Computed values

Q: What does HSE06 give for Zr2VMo2 (space group R-3m)?
A: The atomic volume is 17 Å3/atom.

Q: What does r2SCAN+SOC give for ordered Sr₀.₅Ca₀.₅RuSi₀.₂₅Ge₀.₇₅ (space group I4mm, tetragonal) (+2.4% biaxial strain in the (001) plane)?
A: The atomic volume is 22 Å3/atom.

Q: What does PET-OMat-S (machine-learned potential) give for AlB3N4 (space group P-43m) (at 8 GPa)?
A: The atomic volume is 7 Å3/atom.

Task: estimate the PET-MAD-S 1.6 (machine-learned potential) result for V₂AuCu (space group P4mm, tetragonal).
Answer: atomic volume 14 Å3/atom

Q: What does rVV10 give for LuIn₂Al (space group P4/mmm, tetragonal)?
A: The atomic volume is 23 Å3/atom.

Task: estimate the AM05 result for MnTe₅ (space group P2/m, monoclinic).
Answer: atomic volume 30 Å3/atom

Task: estimate the r2SCAN result for AgCu₃ (space group Pmmm, orthorhombic).
Answer: atomic volume 13 Å3/atom

Task: estimate the vdW-DF2 result for SrHfV₂O₈ (space group C2/m, monoclinic).
Answer: atomic volume 16 Å3/atom

Q: What does LDA give for Ga3AlSb2As2 (space group Amm2)?
A: The atomic volume is 25 Å3/atom.

When LaAlO3 (R-3c) is measured, the volume is 10.85 Å³/atom (diffraction).
Task: estimate the MACE-MPA-0 (machine-learned potential) result for rhombohedral perovskite lanthanum aluminum oxide.
Answer: atomic volume 11 Å3/atom

Task: estimate the LDA result for AuZnAl₄ (space group I4₁/amd, tetragonal).
Answer: atomic volume 17 Å3/atom

Q: What does PBEsol give for SrMg3La2 (space group P4/mmm)?
A: The atomic volume is 32 Å3/atom.

Q: What does PET-OMat-S (machine-learned potential) give for NaRuF₆ (space group R-3, rhombohedral) (+0.5% biaxial strain in the (0001) plane) (remark: doubtful: it relaxed to a cell whose proportions differ from the given one's by over 8%)?
A: The atomic volume is 17 Å3/atom.

Task: estimate the HISS+SOC result for CSi₃ (space group P3m1, trigonal).
Answer: atomic volume 15 Å3/atom

Task: estimate the PET-OMAD-S (machine-learned potential) result for ordered RbSbS₀.₅Te₁.₅ (space group P1, triclinic).
Answer: atomic volume 38 Å3/atom

Measurements on BaS3 (P21212) find a volume of 24.16 Å³/atom (diffraction).
Q: What does PBEsol give for BaS₃ (barium trisulfide) (space group Cmcm, orthorhombic)?
A: The atomic volume is 29 Å3/atom.

Experimentally, unstrained Cu3SbS4 (I-42m) has a volume of 19.49 Å³/atom (diffraction).
Q: What does HSE06 give for Cu3SbS4 (space group P-43m) (+1.2% uniaxial strain along [111])?
A: The atomic volume is 20 Å3/atom.

Q: What does BLYP+D3(BJ) give for BeCd₃S₄ (space group P-43m, cubic)?
A: The atomic volume is 22 Å3/atom.

Task: estimate the r2SCAN result for RbK₂Cu₃As₂ (space group R-3m, rhombohedral).
Answer: atomic volume 25 Å3/atom

Task: estimate the PET-OMAD-S (machine-learned potential) result for La₂PdSn (space group P4/mmm, tetragonal).
Answer: atomic volume 26 Å3/atom

Q: What does r2SCAN+rVV10 give for FeAsS₄ (space group C2/m, monoclinic) (remark: not the ground state)?
A: The atomic volume is 18 Å3/atom.

Q: What does MACE-MPA-0 (machine-learned potential) give for ordered Mg₀.₂₅Cd₀.₇₅S₀.₂₅Te₀.₇₅ (space group Pm, monoclinic)?
A: The atomic volume is 33 Å3/atom.

Q: What does r2SCAN+D3(BJ) give for WReS3Te (space group P3m1)?
A: The atomic volume is 19 Å3/atom.

Task: estimate the r2SCAN result for CrZnSn₂O₆ (space group R3, rhombohedral).
Answer: atomic volume 12 Å3/atom

Task: estimate the vdW-DF3-opt2 result for CaPt₂Sn (space group P4/mmm, tetragonal).
Answer: atomic volume 19 Å3/atom

Q: What does BEEF-vdW give for ordered HgSe₀.₇₅Te₀.₂₅ (space group R3m, rhombohedral)?
A: The atomic volume is 34 Å3/atom.

Task: estimate the HSE06 result for HfCoZnIn (space group Imm2).
Answer: atomic volume 16 Å3/atom

Q: What does PET-OMat-S (machine-learned potential) give for AlNbO₄ (aluminium niobate) (space group I-4m2, tetragonal) (+2% biaxial strain in the (001) plane)?
A: The atomic volume is 12 Å3/atom.

Q: What does r2SCAN+D3(BJ) give for La4AsPBr4 (space group C2/m)?
A: The atomic volume is 32 Å3/atom.

When unstrained La2CuO4 (Cmce) is measured, the volume is 13.58 Å³/atom (diffraction).
Q: What does r2SCAN give for T′-lanthanum cuprate (-1.5% biaxial strain in the (100) plane)?
A: The atomic volume is 14 Å3/atom.

Task: estimate the r2SCAN+SOC result for Sc2GaC (space group R3m).
Answer: atomic volume 17 Å3/atom

Task: estimate the Tersoff (force field) result for ordered Ge₀.₆₂₅Si₀.₃₇₅ (space group Cm, monoclinic) (+2% biaxial strain in the (010) plane).
Answer: atomic volume 22 Å3/atom